Calculated properties

Calculations on SnCSi₁₄ [P-42m] with HSE06 yield a calculated smallest direct gap of 0.669 eV. With r2SCAN, we obtain for tellurium [Pm-3m] (pressurized to 1 GPa) a V/N of 31.9 A^3/atom. In the lab, Te (P3221) at ambient pressure shows a volume of 33.77 Å³/atom (diffraction). With rSCAN, we obtain for scandium oxysulphide [I4/mmm] (in the unit cell of Sc₂O₂Se) a hole effective mass (harmonic mean over directions) of 0.667 mₑ. With HSE06@PBE, we obtain for Hf₃SSe₅ [R3] ((0001) in-plane biaxial strain of -1%) a calculated smallest direct gap of 2.053 eV. With MS2, we obtain for TaAlCo₆ [P-6m2] a calculated band gap of 0.00 eV. With PBE, we obtain for Pb₂SnTiO₆ [Pmm2] a crystal density of 8.122 g/cc, a ⟨dNN⟩ of 2.061 Å, a lattice parameter a of 4.024 Å, a unit-cell edge length b of 7.984 Å, a c lattice constant of 4.308 Å and an average Pb-site bond length (12 nearest neighbors) of 2.939 Å. With MACE-MPA-0 (machine-learned potential), we obtain for Co2IrNiAs2 [P-62m] (-2% biaxial strain in the (0001) plane) a V/N of 13.1 A^3/atom. With WC, we obtain for Cu₂GaAlO₄ [P-3m1] an E_f of -1.72 eV/atom. With PET-MAD-S 1.6 (machine-learned potential), we obtain for Ga₅AlN₆ [Cm] an E_f of -0.84 eV/atom. With WC, we obtain for Be2Zn3S3Se2 [R3m] a wavenumber of the lowest-lying optical phonon at the Brillouin zone centre (negative if imaginary) of 47.42 1/cm. Calculations on TaPdGe [P4/nmm] with PBE yield a V/N of 17.2 A^3/atom. Calculations on fluorite-type silicon(IV) oxide with PBEsol+D3(BJ) (remark: doubtful: it includes the strain energy of another functional's geometry) yield an energy relative to the P1 phase of 950.1 meV per atom. With r2SCAN, we obtain for TaNbN2 [Cm] (-3% biaxial strain in the (010) plane) a V/N of 12.7 A^3/atom. With PBEsol, we obtain for ordered Zr₀.₂₅Ti₁.₇₅N [Cm] a d_min(Zr–first shell) of 2.177 Å and a longest Zr bond length in the first coordination shell of 2.181 Å. With SCAN, we obtain for rock-salt yttrium monoselenide [Fm-3m] (pressurized to 1.5 GPa) a density of states N(E) averaged over approximately EF ± 0.2 eV of 0.481 states/eV per atom and a ⟨vF⟩ of 8.752 10⁵ m/s. With mBJ, we obtain for InGa4AlN6 [P3m1] a calculated smallest direct gap of 1.954 eV.